Calculated properties

* ordered SnS1.5Se0.5 in Cm, no. 8: r2SCAN+D3(BJ) volume 24 Å³ per atom
* Ag2LuB6 in Cmmm: PET-OMAD-S (machine-learned potential) volume 10 Å³ per atom
* Ti3SiO8 in P-4m2, no. 115: DFT (LDA) volume 22 Å³ per atom
* ZnSiN2 (zinc silicon nitride) in P2_1/c, no. 14: PET-MAD-S 1.6 (machine-learned potential) volume 11 Å³ per atom
* MnCo3 in P4/mmm, no. 123: MEAM (force field) volume 11 Å³ per atom
* tetragonal strontium hafnium oxide in I4/mcm, no. 140: MACE-MPA-0 (machine-learned potential) volume 14 Å³ per atom
* Pd2Ni3 in Immm, no. 71: PET-OMat-S (machine-learned potential) volume 13 Å³ per atom
* ordered Sr0.5Ca0.5Br1.5Cl0.5 in R3m, no. 160: rev-vdW-DF2 volume 31 Å³ per atom
* Pb3ZrTiSnO9 in Pm, no. 6: DFT (r2SCAN) volume 14 Å³ per atom
* ordered Sn0.5Ge0.5O2 in Pmn2_1, no. 31: DFT (PBE) volume 11 Å³ per atom
* gamma-CuBr in F-43m: DFT (PBEsol) volume 22 Å³ per atom [lab value: volume 23.03 Å³/atom (diffraction)]
* CdSiCS in P3m1: DFT (PBEsol) volume 15 Å³ per atom
* ordered PtTe0.5S1.5 in P-3m1, no. 164: r2SCAN+D3(BJ) volume 21 Å³ per atom
* SnSi2 in P3m1, no. 156: PET-OMat-S (machine-learned potential) volume 25 Å³ per atom
* Nb2Mo2Se3S3 in Pm: DFT (PBE) volume 19 Å³ per atom
* ordered GaAs0.6Sb0.4 in Cm, no. 8: PET-MAD-S 1.6 (machine-learned potential) volume 25 Å³ per atom
* Fe3Co in Cmmm, no. 65: DFT (PBE) volume 12 Å³ per atom
* ordered In0.2Ga0.8As in R3m, no. 160: PET-OMat-S (machine-learned potential) volume 25 Å³ per atom
* Th2AsPTe2 in P-4m2: SevenNet-l3i5 (machine-learned potential) volume 27 Å³ per atom
* HgGeSb2 in R3m, no. 160: DFT (PBEsol) volume 32 Å³ per atom
* Ba2Ti2S5O in I4/mmm, no. 139: DFT (r2SCAN) volume 21 Å³ per atom
* MoWSe6 in P4cc: GFN1-xTB (tight binding) volume 26 Å³ per atom
* NbW2Mo3 in Cmm2, no. 35: PET-OMat-S (machine-learned potential) volume 16 Å³ per atom
* ordered Ge0.5Si0.5S2 in I-4, no. 82: MACE-MPA-0 (machine-learned potential) volume 24 Å³ per atom